First-principles data

## Zn3Ag2 (C2/m)
r²SCAN results
bulk modulus: 104 GPa

## Be2CaGe2 (P4/nmm)
r²SCAN results
energy of formation: -0.31 eV/atom

## BaPtGe (P213)
r²SCAN results
energy of formation: -1.02 eV/atom

## lutetium sesquioxide (Ia-3)
HSE06 results
calculated least direct gap: 5.39 eV
measured: band gap = 5.8 eV (cubic)

## byströmite (magnesium antimonate)
DD-r2SCANH with spin-orbit coupling results
calculated band gap: 4.49 eV
measured: optical gap = 4.3 eV (powder, optical)

## SnSrGeO5 (P-1)
r²SCAN results
volume: 13.6 Å³/atom

## Ag8In8Te15S (C2)
HSEsol results
energy of formation: -0.38 eV/atom

## TiMg6O8 (Fm-3m)
r²SCAN results
shear modulus: 109 GPa
Young's modulus: 263 GPa

## InZnAgSe3 (C2221)
r²SCAN results
volume: 26.1 Å³/atom

## Al18NiCo8Mn9 (C2/m)
r²SCAN results
energy of formation: -0.42 eV/atom

## Bi16Al31MoP16 (C2)
r2SCAN+rVV10 results
shear modulus: 34 GPa
Young's modulus: 88 GPa

## Cd2OSe (I-42d)
HSE06 results
volume: 21.6 Å³/atom

## Cd4TeSe3 (P-43m)
r2SCAN+rVV10 results
calculated least direct gap: 0.93 eV

## pyrite-type CdSe2
r2SCAN+rVV10 results
shear modulus: 23 GPa
Young's modulus: 60 GPa

## Ca2BiO6As (Cmc21)
the study of doping limits (r2SCAN, against HSE06's band edges) results
n-type doping limit below the conduction-band bottom: 1.13 eV
p-type doping limit above the valence-band top: 0.74 eV

## Hf2Zn3Al (Pmm2), (111) surface
the study of adsorption in HSE06 (starting from r2SCAN's structures) results
remark: on one of two sides that nearly tie
adsorption energy of H by HSE06: -0.69 eV

## Mo8TiZr3O32 (C2), gap: own, wavelength: 589, thickness: 500
r2SCAN with independent particles and r2SCANh's gap, at 589 nm results
refractive index at 589 nm, if that lies below the direct gap: 2.33
birefringence at 589 nm, if that lies below the direct gap: 0.212

## GaCsS2-mC16
HSE06+D3 results
net moment: 0.00 μB/atom

## C4P2F12 (P-1), (001) face
r2SCAN+rVV10 results
surface energy: 0.09 J/m2

## V3Te (Pm-3n), (221) face
r²SCAN results
work function: 3.80 eV

## high-temperature clinoenstatite (magnesium metasilicate)
HSE06 results
energy of formation: -2.92 eV/atom
measured: MgSiO3 (enstatite, Pbca): formation enthalpy = -1550 kJ/mol, or -3.2129 eV/atom (298 K)

## D019 Ni3Zr, (0001) face, treated as non-magnetic
r²SCAN results
surface energy: 2.18 J/m2

## rubidium thulium double tungstate (C2/c)
HSE06 results
remark: 4f moments left out
net moment: 0.00 μB/atom

## Ag7CuP8O28 (C2)
HSE06, on the structure from r2SCAN results
electronic permittivity: 4.33